Calculated properties

When AuCu3Sc4 (Im-3m) is calculated with r2SCAN (remark: doubtful: the cell and its end members may not have kept one structure), the energy of mixing from ScAu and ScCu in the Pm-3m structure is -0.154 meV/atom.
When In4As3Sb (I-42m) is calculated with HSE06, the theoretical band gap is 0.34 eV.
We ran LDA on BN (boron nitride) (P-6m2) ((0001) in-plane biaxial strain of +3%) and found that its volume is 9.1 Å³/atom. Measurements on unstrained BN (F-43m) find a volume of 5.91 Å³/atom (diffraction).
When Ga2S3 (gallium(III) sulfide) (R-3c) is calculated with r2SCAN, the mean electron mass is 0.11 m_e.
We ran WC on NaTl-type GaLi (remark: doubtful) and found that its density of states within about 0.2 eV of the Fermi level is 0.125 states/eV per atom.
When chalcopyrite AgGaS2 (I-42d) is calculated with PBE, the volume is 22.3 Å³/atom. As measured, it has a volume of 21.15 Å³/atom (diffraction).
We ran PET-OMAD-S (machine-learned potential) on HfNbN2 (P-6m2) and found that its energy of formation is -1.61 eV/atom.
We ran LDA on rhombohedral sodium azide (remark: without LO-TO splitting) and found that its top optical phonon is 2220 cm-1.
When zinc-blende GaSb (F-43m) is calculated with PBE+D3(BJ), the volume is 28.8 Å³/atom.
When GaBAs2 (P-4m2) is calculated with PBEsol, the volume is 18.0 Å³/atom.
When Pd3Sc (Pm-3m) (with the lattice vectors of YPd3) is calculated with PBEsol, the bulk modulus is 108 GPa.
We ran PET-OMAD-S+D3(BJ) (machine-learned potential) on C (Fd-3m) (+2% biaxial strain in the (001) plane) and found that its volume is 5.8 Å³/atom. When unstrained C (Fd-3m) is measured, the volume is 5.67 Å³/atom (293 K, diffraction).
We ran PBEsol on GaAs (gallium arsenide) ((001) in-plane biaxial strain of +3%) and found that its bulk modulus is 60 GPa. Measurements on unstrained GaAs (zincblende, F-43m) find a bulk modulus of 78.9 GPa (low-temperature limit).
We ran PBEsol on B1 yttrium monosulfide (-1% [110] uniaxial strain) and found that its density is 4.947 g/cm³, its mean distance to the nearest neighbour is 2.727 Å, its shortest distance from S to its first shell of neighbours is 2.727 Å, its longest distance from S to its first shell of neighbours is 2.731 Å and its mean transverse strain is 0.390 %. In the lab, unstrained YS (cubic, Fm-3m) shows a density of 4.92 g/cm³.
When fluorite-type lanthanum dihydride (Fm-3m) is calculated with PBEsol, the density of states within about 0.2 eV of the Fermi level is 0.318 states/eV per atom, the mean Fermi velocity is 5.074 10⁵ m/s, the Drude plasma energy (mean over directions) is 3.937 eV and the resistivity times mean free path, ρλ (mean over directions) is 16.79 10⁻¹⁶ Ω m². In experiments on LaH2 (Fm-3m), the plasma energy is 3.88 eV (film, ellipsometry).
We ran r2SCAN on Ag (silver) ((001) in-plane biaxial strain of -1%) and found that its volume is 17.2 Å³/atom. When unstrained Ag (Fm-3m) is measured, the volume is 16.87 Å³/atom (diffraction).
When rutile zinc fluoride (P42/mnm) (under an applied pressure of 6 GPa) is calculated with PBEsol (remark: without LO-TO splitting), the top optical phonon is 552 cm-1. In the lab, ZnF2 (rutile, P42/mnm) at ambient pressure shows a highest zone-centre phonon of 522 cm⁻¹ (single crystal, B2g mode).
When L12 Ga3Sc (Pm-3m) is calculated with PBEsol (remark: without LO-TO splitting), the top optical phonon is 255 cm-1.
When NaTlO2 (R-3m) is calculated with r2SCAN0, the theoretical smallest direct gap is 2.892 eV.
When rock-salt TiC (Fm-3m) (-1.2% biaxial strain in the (001) plane) is calculated with PBE, the volume is 10.0 Å³/atom. When unstrained TiC (Fm-3m) is measured, the volume is 10.13 Å³/atom (diffraction).
When fluorite calcium fluoride ((001) in-plane biaxial strain of +3%) is calculated with PBE0@PBE, the theoretical smallest direct gap is 10.08 eV. Measurements on unstrained CaF2 (fluorite, Fm-3m) find a smallest direct gap of 11.7 eV (single crystal, Γ15-Γ1 interband transition, above exciton peak, reflection spectra).
When Nb (Im-3m) is calculated with PBEsol, the density of states within about 0.2 eV of the Fermi level is 1.520 states/eV per atom and the mean Fermi velocity is 5.638 10⁵ m/s.
When Ga3N2As (P3m1) is calculated with PBEsol, the volume is 14.7 Å³/atom.
When Si (silicon) is calculated with PBEsol on HSE06 bands + SOC, the electron mobility at 300 K (mean over directions) is 1479 cm²/(V s) and the hole mobility at 300 K (mean over directions) is 551.8 cm²/(V s). In the lab, Si (Fd-3m) shows an electron mobility of 1500 cm²/(V s) (high purity) and a hole mobility of 480 cm²/(V s) (295 K, drift mobility).
When α-quartz silica (P3121) (under an applied pressure of 4 GPa) is calculated with PBEsol (remark: without LO-TO splitting), the top optical phonon is 1126 cm-1. When SiO2 (P3221) at ambient pressure is measured, the highest zone-centre phonon is 1157 cm⁻¹ (1.5 K, infrared reflectivity fit).
When Ag3Sb (P-3m1) is calculated with r2SCAN, the volume is 19.9 Å³/atom. Experiment gives Ag3Sb (Pmm2) a volume of 18.69 Å³/atom (diffraction).
When HfTi3CN3 (P4mm) is calculated with r2SCAN, the density of states within about 0.2 eV of the Fermi level is 0.340 states/eV per atom.
We ran PET-OMAD-S (machine-learned potential) on Li4HCl3 (Pm-3m) and found that its shear modulus (Hill average) is 23.98 GPa, its Young's modulus (Hill average) is 58.56 GPa, its highest zone-centre vibration of the computed cell is 537.4 cm⁻¹, its Poisson's ratio (Hill average) is 0.221, its longitudinal speed of sound in a polycrystal is 5.991 km/s and its transverse speed of sound in a polycrystal is 3.584 km/s.
When Mg2PI (R-3m) is calculated with LDA, the energy of formation is -0.93 eV/atom.
When rock-salt cesium chloride (Fm-3m) is calculated with PBEsol, the volume is 41.1 Å³/atom. As measured, it has a volume of 43.24 Å³/atom (diffraction).
We ran PBEsol on akimotoite (magnesium metasilicate) (R-3) (under an applied pressure of 3 GPa) and found that its shear modulus (Hill average) is 130.9 GPa, its Young's modulus (Hill average) is 326.8 GPa, its elastic constant C11 is 455.9 GPa, its elastic constant C12 is 157.0 GPa and its elastic constant C13 is 92.38 GPa. As measured, MgSiO3 (ilmenite structure, R-3) at ambient pressure has a C11 of 472 GPa (298 K) and a C12 of 168 GPa (298 K). As measured, MgSiO3 (ilmenite, R-3) at ambient pressure has a shear modulus of 132 GPa (298 K, Voigt-Reuss-Hill average) and a C13 of 70 GPa (single crystal). As measured, MgSiO3 (phase not stated) at ambient pressure has a Young's modulus of 90 GPa (ceramic).
When C15 CaNi2 (Fd-3m) (on the lattice of YNi2) is calculated with PBE, the density of states within about 0.2 eV of the Fermi level is 0.919 states/eV per atom and the largest spin moment on one atom is 0.000 μB.